Simulation summary

B₂CaO₆Zr (space group R-3) was studied in r2SCAN+rVV10, where its cell volume per atom equals 11 A^3/atom.

Within HSE, Bi₅La₃O₁₂ (space group I-43m) is found to have a cell volume per atom of 18 A^3/atom.

Within r²SCAN, O₉Rb₂Ti₄ (space group C2/m) is found to have a cell volume per atom of 14 A^3/atom.

Within r²SCAN, BHf₂N (space group Cmcm) is found to have a cell volume per atom of 12 A^3/atom.

O₁₀SnTi₄ (space group P-1) was studied in HSE, where its cell volume per atom equals 11 A^3/atom.

CaO₆PtTe (space group P312) was studied in r²SCAN, where its cell volume per atom equals 13 A^3/atom.

O₃ScSr₂ (space group Immm) was studied in r²SCAN, where its cell volume per atom equals 15 A^3/atom.

KPdSn2 (space group Cmcm) was studied in r²SCAN, where its cell volume per atom equals 27 A^3/atom.

Within r²SCAN, Hf₆Zn₇ (space group R-3m) is found to have a cell volume per atom of 17 A^3/atom.

Within HSE, Cr₇Cs₂₄MoO₂₈ (space group P1) is found to have a cell volume per atom of 24 A^3/atom.

BIr₈ (space group Fm-3m) (nonmagnetic calculation) was studied in r²SCAN, where its cell volume per atom equals 14 A^3/atom.

Measurements on Li2O6TeZr (R3) find a volume of 10.70 Å³/atom (diffraction). Within r²SCAN, Li₂O₆TeZr (space group R3) is found to have a cell volume per atom of 11 A^3/atom.

SrYScTe4 (space group Pnma) was studied in HSE, where its cell volume per atom equals 33 A^3/atom.

Within r2SCAN+rVV10, HgLi₂Se₄Sn (space group Pc) is found to have a cell volume per atom of 26 A^3/atom.

Within r²SCAN, Tm3Ir2Si3 (space group Cmcm) is found to have a cell volume per atom of 18 A^3/atom.

Ce₃CuSi₂ (space group Pnma) was studied in r²SCAN, where its cell volume per atom equals 22 A^3/atom.